Calculated properties

With BLYP, we obtain for a nanosheet of Mg2FeO6 a magnetization M of 0.00 μB per atom.
With GGA-PBEsol, we obtain for Ba2CeMoSe6 (space group P4/mmm, #123) (remark: doubtful) a magnetization M of 0.15 μB per atom.
With SCAN, we obtain for CuCrHfSe4 (space group P2/m, #10) a magnetization M of 0.43 μB per atom.
With r²SCAN, we obtain for Be2Y2MnO7 (space group P-421m) a magnetization M of 0.25 μB per atom.
Calculations on NaSrCrO3 (space group Cmce, #64) with r²SCAN yield a magnetization M of 0.50 μB per atom.
Calculations on Ba2HgFeS4 (space group P4/mmm, #123) (-1% biaxial strain in the (110) plane) with GGA-PBEsol yield a magnetization M of 0.40 μB per atom.
Calculations on RuFe2Pd (space group P4/mmm, #123) with GGA-PBE (remark: not the ground state) yield a magnetization M of 1.85 μB per atom.
With r²SCAN, we obtain for RbFeTe2 (space group C2/c, #15) (-0.75% biaxial strain in the (100) plane) a magnetization M of 0.00 μB per atom.
Calculations on Fe7Co (space group Im-3m, #229) with LAK yield a magnetization M of 2.65 μB per atom.
Calculations on Ru3Co (space group Pmm2, #25) (on the lattice of Ru3Pt) with DFT-LDA yield a magnetization M of 0.09 μB per atom.
With PBE+U, we obtain for BaCd2V2O8 (space group R-3, #148) a magnetization M of 0.00 μB per atom.
With WC, we obtain for Co3Pd (space group Pmm2, #25) a magnetization M of 1.34 μB per atom.
Calculations on Cs4V2S5 (space group Cm, #8) with HSE yield a magnetization M of 0.36 μB per atom.
With GGA-PBE, we obtain for Fe4Ta2O9 (space group P-3c1, #165) (-1.5% biaxial strain in the (0001) plane) a magnetization M of 1.07 μB per atom.
Calculations on FeCoPtNi (space group Pmmm, #47) with rVV10 yield a magnetization M of 1.38 μB per atom. When Fe0.25Co0.25Ni0.25Pt0.25 (alloy, Fm-3m) is measured, the saturation moment per atom is 1.456 μB (50 K, isothermal magnetization curve).
With DFT-LDA, we obtain for a sheet of CrAsSe4 (+3% biaxial strain in its plane) a magnetization M of 0.30 μB per atom.
Calculations on Co2BO3F (space group Pnma, #62) with PBE+U yield a magnetization M of 0.00 μB per atom.
Calculations on MnFe2PtNi8 (space group Pmmm, #47) with r²SCAN yield a magnetization M of 1.30 μB per atom.
With GGA-PBE, we obtain for PtCoNi2 (space group R3m) a magnetization M of 0.82 μB per atom.
With GGA-PBEsol, we obtain for ScVZn2 (space group P4/mmm, #123) (spins alternating (001) planes) a magnetization M of 0.00 μB per atom.
With GGA-PBEsol, we obtain for TiFe2Pd (space group P4mm) a magnetization M of 1.09 μB per atom.
With GGA-PBE, we obtain for Fe2NiB3 (space group Cmcm, #63) a magnetization M of 0.24 μB per atom.
With WC, we obtain for Ba2FeTaO6 (space group P4/mmm, #123) (remark: not the ground state) a magnetization M of 0.42 μB per atom.
With HSE, we obtain for CoNi5O6 (space group P-3m1, #164) (+2.4% biaxial strain in the (0001) plane) a magnetization M of 0.08 μB per atom.